First-principles data

Task: estimate the r2SCAN+D4 result for BiCa4ISe2 (I4/mmm, #139).
Answer: average electronic part of the relative permittivity 6.332 and directionally averaged long-wavelength refractive index 2.516

Task: estimate the vdW-DF-cx result for In3Ga2Al2As7 (I-4m2) (remark: doubtful: the gap is so narrow that the bands may be inverted).
Answer: average electron effective mass 0.03 m0

Q: What does hybrid DFT (HSE06) give for LaYCN2O2 (P3m1) (at 5 GPa)?
A: The ΔV/V_0 is -3.908 %.

Q: What does r2SCAN0 give for anatase-type O2Sn?
A: The calculated band gap is 4.55 eV.
In experiments on O2Sn (phase not stated), the band gap is 3.5 eV (approximate value, undoped n-type).

Task: estimate the LAK result for B2 CoFe (Pm-3m).
Answer: magnetic moment 2.41 μB per atom
In experiments on it, the saturation moment per atom is 2.42 μB (magnetization).

Q: What does DFT (r2SCAN) give for BrCl3NaRbTl2 (Pm, #6)?
A: The lowest zone-center optical phonon frequency (negative if imaginary) is 25.26 cm^-1, the average electronic part of the relative permittivity is 3.099 and the directionally averaged long-wavelength refractive index is 1.760.

Q: What does DFT (PBEsol) give for NaTbO2 (I41/amd) (+0.5% biaxial strain in the (001) plane)?
A: The volume is 13.7 Å³ per atom.

Q: What does DFT (LDA) give for ClH2I3Y2 (P3m1, #156)?
A: The volume is 23.0 Å³ per atom.

Task: estimate the r2SCAN-L result for ordered InAs0.8Sb0.2 (R3m, #160) (+0.75% [11-20] uniaxial strain).
Answer: calculated band gap 0.00 eV

Q: What does DFT (PBEsol) give for FNa2NbO3 (I4mm, #107)?
A: The volume is 13.3 Å³ per atom.

Q: What does DFT (PBEsol) give for F6MgPb (Fm-3m, #225) (remark: without LO-TO splitting)?
A: The ω_max(Γ) is 597 cm^-1.

Q: What does M06-SX give for ordered ZnS0.5Se0.5 (Cm, #8)?
A: The calculated band gap is 2.87 eV.

Q: What does r2SCAN+SOC give for F6KRhSr (P312, #149)?
A: The volume is 16.6 Å³ per atom.

Task: estimate the optB88-vdW result for WMoN (P4/nmm).
Answer: ΔH_f -0.24 eV atom⁻¹

Task: estimate the DFT (r2SCAN) result for CaLa2Zn (P4/mmm) (+0.8% biaxial strain in the (100) plane) (remark: without LO-TO splitting).
Answer: ω_max(Γ) 133 cm^-1

Q: What does evGW@r2SCAN give for SiTe (Cmc21, #36) (-3% biaxial strain parallel to (010), zero out-of-plane strain)?
A: The calculated smallest valence-to-conduction band gap at the same k-point is 1.122 eV.

Task: estimate the DFT (r2SCAN) result for LaSb2Se2Y3 (Pm, #6) ((100) in-plane biaxial strain of -0.5%).
Answer: lowest zone-center optical phonon frequency (negative if imaginary) 67.20 cm^-1

Task: estimate the DFT (r2SCAN) result for CsRbTlInO4 (P2/m).
Answer: highest Gamma-point phonon wavenumber of the calculated cell 471.4 cm^-1 and energy relative to the composition-weighted average of Rb2TlInO4 and Cs2TlInO4 in their P2/m forms 0.210 meV atom⁻¹

Q: What does hybrid DFT (HSE06) give for Al3Ir2Mn (P4/mmm, #123) (remark: doubtful: it relaxed to a cell whose proportions differ from the given one's by over 8%)?
A: The shear sound speed (polycrystalline) is 3.053 km s⁻¹ and the Debye temperature Θ_D from the average sound velocity is 418.8 K.

Q: What does hybrid DFT (HSE06) give for AgK2LiO4Th (Cm, #8)?
A: The ΔH_f is -2.02 eV atom⁻¹.

Task: estimate the bond-order (force field) result for zinc blende CdTe (F-43m, #216).
Answer: volume 34.1 Å³ per atom
As measured, it has a volume of 34.01 Å³/atom (diffraction).

Task: estimate the DFT (r2SCAN) result for Nb2Ru3Sc (P4/mmm, #123) (remark: doubtful).
Answer: density of states within about 0.2 eV of the Fermi energy 0.656 states/eV per atom

Q: What does DFT (PBEsol) give for IrNb2Zn (P4/mmm, #123)?
A: The density of states within about 0.2 eV of the Fermi energy is 0.775 states/eV per atom, the mean carrier speed at the Fermi energy is 4.474 10⁵ m/s, the shear modulus (VRH average) is 92.10 GPa, the Hill-averaged Young's modulus is 239.3 GPa, the elastic tensor component C11 is 346.7 GPa and the elastic tensor component C12 is 125.6 GPa.

Q: What does DFT (LDA) give for O3SnSr (Cmcm, #63)?
A: The calculated band gap is 2.39 eV.
Measurements on O3SnSr (Pnma) find a band gap of 3.9 eV (powder, 295 K, UV-Vis-NIR reflectance).